First-principles data

Q: What does HSE06 give for ordered Ga0.25Sc0.25Al0.5N in No. 119?
A: The volume is 9.4 A^3/atom.

Task: estimate the HSE06 result for Fe2Pt2PdMn2Ni in No. 12 (remark: doubtful: it relaxed to a cell whose proportions differ from the given one's by over 8%).
Answer: volume 14.5 A^3/atom

Q: What does GGA-PBEsol give for Fr4MgP2 in No. 166?
A: The volume is 45.5 A^3/atom.

Task: estimate the GGA-PBEsol result for Ca6STeSe4 in No. 12.
Answer: volume 25.8 A^3/atom

Q: What does SevenNet-0+D3(BJ) (machine-learned potential) give for C5H5NO3 in No. 62 (at a pressure of 2 GPa)?
A: The volume is 8.7 A^3/atom.
Measurements on C5H5NO3 (Pnma) at ambient pressure find a volume of 10.29 Å³/atom (293 K, diffraction).

Task: estimate the LDA result for LiICl2 in No. 194 (at a pressure of 0.5 GPa).
Answer: volume 24.5 A^3/atom

Task: estimate the GFN1-xTB (tight binding) result for ST12 Ge (under biaxial strain of +3% in the (100) plane).
Answer: volume 23.4 A^3/atom
When unstrained Ge (P43212) is measured, the volume is 20.45 Å³/atom (diffraction).

Task: estimate the r²SCAN result for Zr2CoIn8 in No. 123.
Answer: volume 21.4 A^3/atom

Task: estimate the GGA-PBEsol result for tetragonal β-Bi2O3.
Answer: volume 16.8 A^3/atom
In the lab, it shows a volume of 16.88 Å³/atom (diffraction).

Q: What does LDA give for Ni5TlP in No. 123?
A: The volume is 12.0 A^3/atom.

Q: What does PET-OMat-S (machine-learned potential) give for Sr2IrZn in No. 11?
A: The volume is 28.2 A^3/atom.

Task: estimate the MACE-MPA-0 (machine-learned potential) result for Hf3Ru2Fe in P4/mmm (at 12 GPa).
Answer: volume 15.6 A^3/atom